Calculated properties

When B2 thallium monobromide is calculated with GGA-PBE (remark: of the electrons alone, at long wavelengths), the RI is 2.39 and the refractive index anisotropy (Δn) is 0.000. When it is measured, the refractive index is 2.384 (CsCl type, at 650 nm). We ran GGA-PBE on zinc-blende AlAs (F-43m) (remark: of the electrons alone, at long wavelengths) and found that its RI is 3.08 and its refractive index anisotropy (Δn) is 0.000. In the lab, it shows a refractive index of 3.3 (zincblende, wavelength between 540 and 590 nm). When zinc-blende aluminum monophosphide (on the r2SCAN structure) is calculated with r2SCAN with independent particles and r2SCAN's gap, at long wavelengths, the RI is 2.76 and the refractive index anisotropy (Δn) is 0.000. In the lab, it shows a refractive index of 2.97 (at the band-gap energy). When rutile MnF2 (P42/mnm) (on the r2SCAN+U structure) is calculated with r2SCAN+U with independent particles and G0W0's gap, at 589 nm, the RI is 1.47 and the refractive index anisotropy (Δn) is 0.0202. Measurements on it find a refractive index of 1.476 (rutile, single crystal) and a size of the birefringence of 0.029 (at 632 nm). When BaTe4O9 (C2/c) is calculated with r²SCAN (remark: of the electrons alone, at long wavelengths), the RI is 2.02 and the refractive index anisotropy (Δn) is 0.188. When zircon-type yttrium vanadate is calculated with r2SCAN+D3 (remark: of the electrons alone, at long wavelengths), the RI is 1.99 and the refractive index anisotropy (Δn) is 0.187. Experimentally, it has a refractive index of 2.1 (tetragonal, single crystal, average index) and a size of the birefringence of 0.2268 (single crystal, at 589 nm, positive uniaxial). We ran B3LYP on monoclinic sodium aluminum hexafluoride (remark: of the electrons alone, at long wavelengths) and found that its RI is 1.34 and its refractive index anisotropy (Δn) is 0.00157. When it is measured, the refractive index is 1.3389 (cryolite, monoclinic, at 589 nm) and the size of the birefringence is 0.001 (cryolite, single crystal, at 589 nm). When RTA (Pna2_1) is calculated with RPBE (remark: of the electrons alone, at long wavelengths), the RI is 1.91 and the refractive index anisotropy (Δn) is 0.0707. As measured, it has a refractive index of 1.8294 (at 633 nm, least principal value) and a size of the birefringence of 0.0782 (at 1064 nm).